First-principles data

D023 MnPd3 [I4/mmm]
functional: r²SCAN
Wulff shape elongation: 1.01
Wulff shape flatness: 1
average surface energy γ_avg of the Wulff particle: 1.59 J m⁻²
5 nm particle formation energy: -0.175 eV/atom
Wadell sphericity of the Wulff polyhedron: 0.93

Ir3Si5 [No. 14], Ir-site vanadium
functional: r2SCAN, against HSE06's band edges
depth ΔE of the deepest defect level from the closer of Ec and Ev: 0.50 eV

Ca2Cu3 [No. 63]
functional: r²SCAN
net magnetic moment μ: 0.00 μ_B/atom

YBiO3 [No. 161]
functional: HSE
theoretical minimum direct band gap: 4.52 eV
theoretical band-gap energy (incl. SOC): 3.85 eV
expt.: YBiO3 (defective fluorite-type cubic, Fm-3m): smallest direct gap = 3.6 eV (film, spectroscopic ellipsometry and optical transmission)

Ni5(PO4)4 [No. 2], (1-10)-oriented surface
functional: r²SCAN
surface energy per unit area: 0.43 J m⁻²

Ba12V4O19 [P4/m]
functional: r²SCAN
remark: the magnetic order is undecided
net magnetic moment μ: 0.11 μ_B/atom

TlCu2TaS4 [Ama2]
functional: r²SCAN
formation energy per atom: -0.76 eV/atom

AgZn3InS5 [No. 1], (01-1)-oriented surface
functional: r2SCAN+rVV10
surface energy per unit area: 0.59 J m⁻²

ZrNi2Si3 [I4/mmm]
functional: r²SCAN
bulk modulus B: 173 GPa

CaSnO3 [No. 148]
functional: a hybrid's calculation of manganese's light (HSE06 ΔSCF on r2SCAN+U's structure, scaled to measurement)
Mn²⁺ emission energy: 2.253 eV

Sc6Os7Al16 [No. 225]
functional: r²SCAN
bulk modulus B: 151 GPa

rock-salt ZnO, (331)-oriented surface
functional: r²SCAN
surface energy per unit area: 1.38 J m⁻²

clinopyroxene MgGeO3
functional: G0W0@r2SCAN
theoretical Eg,dir − Eg (G0W0, no excitonic effects): 0.16 eV

CdIn4Sb4Se [No. 8]
functional: r2SCAN+rVV10
bulk modulus B: 46 GPa

CeCuGeH [No. 164]
functional: HSE
formation energy per atom: -0.64 eV/atom

YMnIr [No. 74]
functional: r2SCAN+rVV10
bulk modulus B: 131 GPa

MgO [No. 225], Mg-site K
functional: r2SCAN, against HSE06's band edges
acceptor CTL w.r.t. VBM: 1.41 eV
depth ΔE of the deepest defect level from the closer of Ec and Ev: 1.41 eV

InSbS4 [No. 82]
functional: r2SCAN+rVV10
mass per unit volume: 3.71 g/cm³
formation energy with respect to competing phases: 136 meV/atom
cohesive energy per atom: 3.29 eV/atom

MgCdZn2Te4 [No. 121], (103)-oriented surface
functional: r²SCAN
surface energy per unit area: 0.43 J m⁻²

olivine-type NaGdGeO4
functional: r²SCAN
remark: the magnetic order is undecided
net magnetic moment μ: 0.00 μ_B/atom
expt.: saturation moment per atom = 1.01 μB (polycrystal, in a saturating field, 0.4 K, saturation magnetisation in fields up to 7 T)

Al2Te3 [Pmmn]
functional: G0W0 with spin-orbit coupling
theoretical band gap: 1.73 eV
expt.: Al2Te3 (hexagonal, P63mc): band gap = 2.3 eV

Ti3B4 [Immm]
functional: r²SCAN
cell volume per atom: 9.7 Å³/atom

Sc6GeS5 [No. 12]
functional: r²SCAN
mass per unit volume: 3.81 g/cm³
formation energy with respect to competing phases: 7 meV/atom
cohesive energy per atom: 5.51 eV/atom
DOS at EF: 0.43 per eV per atom

Cd3GaO4 [No. 31], (120)-oriented surface
functional: r²SCAN
surface energy per unit area: 0.72 J m⁻²

MgZnSi2P4 [No. 82]
functional: HSE
net magnetic moment μ: 0.00 μ_B/atom

LaIr2P [No. 180]
functional: r²SCAN
formation energy per atom: -1.09 eV/atom

Mg4SiS6 [No. 9]
functional: r²SCAN
mass per unit volume: 2.23 g/cm³
formation energy with respect to competing phases: 44 meV/atom
cohesive energy per atom: 4.06 eV/atom

B6C [No. 166]
functional: r²SCAN
mass per unit volume: 2.36 g/cm³
formation energy with respect to competing phases: 54 meV/atom
cohesive energy per atom: 6.44 eV/atom
DOS at EF: 0.08 per eV per atom

Li2CaSiO4 [No. 121]
functional: r²SCAN
mass per unit volume: 2.97 g/cm³
formation energy with respect to competing phases: -19 meV/atom
cohesive energy per atom: 5.57 eV/atom

Hf4CN [No. 109]
functional: r²SCAN
formation energy per atom: -1.04 eV/atom

olivine-type LiCoAsO4, neutral O vacancy defect, O-rich
functional: r2SCAN+U
defect formation energy: 2.58 eV

Ce3GeO8 [No. 121], (102)-oriented surface
functional: r²SCAN
surface energy per unit area: 1.03 J m⁻²